Calculated properties

- In3Ga5Se5S3 in P3m1, trigonal, (0001) in-plane biaxial strain of +1.5%: HSE06+D3(BJ) volume per atom 24.6 A^3/atom
- NbPd2 in Immm, orthorhombic: PET-MAD-S 1.6 (machine-learned potential) volume per atom 15.6 A^3/atom
- Lu4InGaN6 in P2/m, monoclinic: GGA-PBEsol volume per atom 12.4 A^3/atom
- TiVRhPt in Pmmm, orthorhombic: GGA-PBEsol volume per atom 14.1 A^3/atom
- Cd2Hg2SeTe3 in R3m: Stillinger-Weber (force field) volume per atom 32.3 A^3/atom
- Sn4GeS5 in I4, tetragonal: GGA-PBEsol volume per atom 23.0 A^3/atom
- TiPtTe4 in P-3m1, trigonal: rVV10 volume per atom 27.8 A^3/atom
- Ti2IrSi2 in Immm, orthorhombic: LDA volume per atom 14.3 A^3/atom
- chalcopyrite-type ZnGeP2: rev-vdW-DF2+U volume per atom 20.2 A^3/atom [measured: volume = 20.05 Å³/atom (diffraction)]
- Pb5CdS6 in P-3m1, trigonal: SevenNet-l3i5 (machine-learned potential) volume per atom 26.0 A^3/atom
- Ge3Pb3C2 in Cm, monoclinic: PET-OMat-S (machine-learned potential) volume per atom 22.2 A^3/atom
- IrRhPt4Al6 in I4/mmm, tetragonal: PET-OMat-S (machine-learned potential) volume per atom 14.5 A^3/atom
- YZrSb2 in C2/m, monoclinic: PET-MAD-S 1.6 (machine-learned potential) volume per atom 27.0 A^3/atom
- Hg3Zn5S8 in P3m1, trigonal: GGA-PBEsol volume per atom 21.4 A^3/atom
- Sr2Li2HfSe5 in C2/m, -1% biaxial strain in the (001) plane: HSE volume per atom 24.2 A^3/atom
- WP2 in C2/m, monoclinic, (100) in-plane biaxial strain of +3%: r²SCAN volume per atom 15.3 A^3/atom [measured: unstrained WP2 (C2/m): volume = 14.60 Å³/atom (diffraction)]
- Ca2SF2 in P-3m1: GGA-PBEsol volume per atom 16.9 A^3/atom
- t-Se, -0.75% [1-100] uniaxial strain: r²SCAN+rVV10 (remark: doubtful: it relaxed to a cell whose proportions differ from the given one's by over 8%) volume per atom 26.8 A^3/atom [measured: unstrained Se (P3121): volume = 27.26 Å³/atom (diffraction)]
- Sn2GeSi in P-4m2, -1.5% biaxial strain in the (001) plane: PET-OMAD-S (machine-learned potential) volume per atom 27.3 A^3/atom
- In4Al3GaO12 in P-1, triclinic: SevenNet-0 (machine-learned potential) volume per atom 10.4 A^3/atom
- Cu2GeS3 in Imm2, +1.2% uniaxial strain along [001]: GGA-PBEsol volume per atom 18.0 A^3/atom
- trigonal BaSi2 in P-3m1, trigonal, (11-20) in-plane biaxial strain of -1.5%: GGA-PBEsol volume per atom 23.9 A^3/atom [measured: unstrained BaSi2 (P-3m1): volume = 25.20 Å³/atom (diffraction)]
- HfTi2Al4 in I4/mmm, tetragonal: GGA-PBEsol volume per atom 16.7 A^3/atom
- La3ZnN3 in P4/mmm: r²SCAN volume per atom 18.2 A^3/atom
- CsRbLi2S2 in P4mm, tetragonal: HSE volume per atom 25.1 A^3/atom
- CeFeGe3 in I4mm: HSE volume per atom 17.5 A^3/atom
- In2Ga2AlAs5 in I-4m2, tetragonal: r²SCAN volume per atom 24.9 A^3/atom
- Y8Si5C in I-4, +2.4% biaxial strain in the (001) plane: r²SCAN+SOC volume per atom 24.2 A^3/atom
- Co2AlRu3Cu2 in I4mm, tetragonal: r²SCAN volume per atom 12.5 A^3/atom
- Ag2GaScS4 in I-4: LDA volume per atom 21.5 A^3/atom
- InAl2P2Bi in P3m1, trigonal: r²SCAN volume per atom 26.5 A^3/atom
- Ag2InGaSeTe3 in P1, triclinic: PET-OMAD-S (machine-learned potential) volume per atom 30.0 A^3/atom